First-principles data

shandite Ni3Pb2S2, Sn-for-Pb substitution (site 2 of 2), biaxial ε_∥ = -1.5% on (0001), doping level 1/8 / GGA-PBEsol / calculated E_LUMO − E_HOMO: 0.000 eV
β-lithium aluminide / LDA (remark: doubtful) / DOS near E_F (about ±0.4 eV): 0.169 states/eV per atom
ordered Hg0.5Zn0.5Te (space group P63mc), neutral Zn-site vacancy, 32-site supercell / r²SCAN / mean radial shift ⟨Δr⟩ of the defect's first neighbours (negative if inward): -0.133 Å / greatest distance moved by any host atom: 0.337 Å
HfLi2O6W (space group R3), neutral Li-site vacancy (3-fold site), 40-atom simulation cell, with respect to the elemental phases / GGA-PBE / E_f: 4.81 eV
R-Nb2O5 (space group C2/m) / GGA-PBE / unit cell dimension a: 12.98 Å / unit-cell edge length b: 3.842 Å / c-axis length: 4.016 Å / density: 4.409 g/cm^3 / mean nearest-neighbour (NN) spacing: 1.863 Å / β (conventional cell): 90.64 ° [observed: Nb2O5 (phase not stated): density 4.7 g/cm³]
CuPt-ordered InGaAs2 (space group R3m), (11-20) surface, 4.2 Å film / GGA-PBEsol / mean nearest-neighbour (NN) spacing: 2.453 Å / vertical distance between the film's topmost and bottommost nuclei: 2.800 Å / shortest nearest-neighbor distance: 2.397 Å
orthorhombic CaZrO3 (space group Pnma), (100) surface, 8.7 Å film / GGA-PBE / CBM depth below vacuum: 2.30 eV
In2AlP2As (space group Cm), (010) surface, 4.1 Å film / PBE0@PBE / ionisation energy: 6.29 eV
LaO6ScY2 (space group Cm) / GGA-PBEsol (remark: doubtful) / m_h* (harmonic average over directions): 1.078 m₀
ordered Cd0.5Mg0.25Zn0.25S0.75Te0.25 (space group Pm), neutral antisite Cd on the Zn sublattice, 32-atom simulation cell, with respect to the elemental phases / PBEsol+D3(BJ) (remark: doubtful: it includes the strain energy of another functional's geometry) / E_f: 0.13 eV
IrNi2PtSi4 (space group Pm), Ge-for-Si substitution (next to 2 Ir, 3 Ni and 1 Pt), 6.25% Ge-doped / GGA-PBE / DOS near E_F (about ±0.4 eV): 0.300 states/eV per atom
Mn2P (dimanganese phosphide) (space group P-62m), B-for-P substitution (site 1 of 2), 11.1% B-doped / GGA-PBE / DOS near E_F (about ±0.4 eV): 0.827 states/eV per atom / spin polarisation of the electronic states near the Fermi level: 24.57 % / net spin magnetic moment per cell: 28.85 Bohr magnetons / maximum atom-resolved spin moment: 2.526 Bohr magnetons
(110) AlCeSi surface (space group I41md), d_slab = 4.4 Å / GGA-PBEsol / work function Φ: 3.51 eV
Hf3SnSe2S6, neutral S vacancy (next to 2 Hf and 1 Sn) in a sheet, 36-atom cell, from the pure elements / PET-OMat-S (machine-learned potential) / E_f: 1.40 eV
B2 FeRh (space group Pm-3m), (110) surface, 6.4 Å film / GGA-PBEsol / net spin moment: 2.11 μ_B/atom
Cs2PtI6 (space group Fm-3m), Te substituting for I, 16.7% Te / GGA-PBEsol (remark: doubtful) / net spin magnetic moment per cell: 0.251 Bohr magnetons / maximum atom-resolved spin moment: 0.083 Bohr magnetons
SnO2 (tin dioxide) (space group P63mc) / HSE06@PBE / calculated direct gap E_g,dir: 3.380 eV [observed: SnO2 (P42/mnm): band gap 3.62 eV (300 K)]
alpha-scandium / GGA-PBEsol / average volume per atom: 23.6 Å³/atom [observed: volume 24.97 Å³/atom (diffraction)]
(001) AlBMo MAB phase surface, d_slab = 4.6 Å / r²SCAN / work function Φ: 4.37 eV
AlB3Cr (space group Cm) / GGA-PBEsol / DOS near E_F (about ±0.4 eV): 0.248 states/eV per atom
C2MoSi (space group P-4m2), In-for-Mo substitution, 1-in-8 replacement / r²SCAN / DOS near E_F (about ±0.4 eV): 0.566 states/eV per atom
Ni3Si (trinickel silicide) (space group P4/mmm), at a (001) biaxial strain of +2% / GGA-PBE / DOS near E_F (about ±0.4 eV): 0.531 states/eV per atom
O3SZn4 (space group P-43m), N-for-O substitution, 1-in-12 replacement / GGA-PBE / net spin magnetic moment per cell: 1 Bohr magnetons / maximum atom-resolved spin moment: 0.326 Bohr magnetons
(100) ordered Zr0.5Ti0.5O2 surface (space group I-4m2), d_slab = 3.9 Å / GGA-PBEsol / ionisation energy: 7.21 eV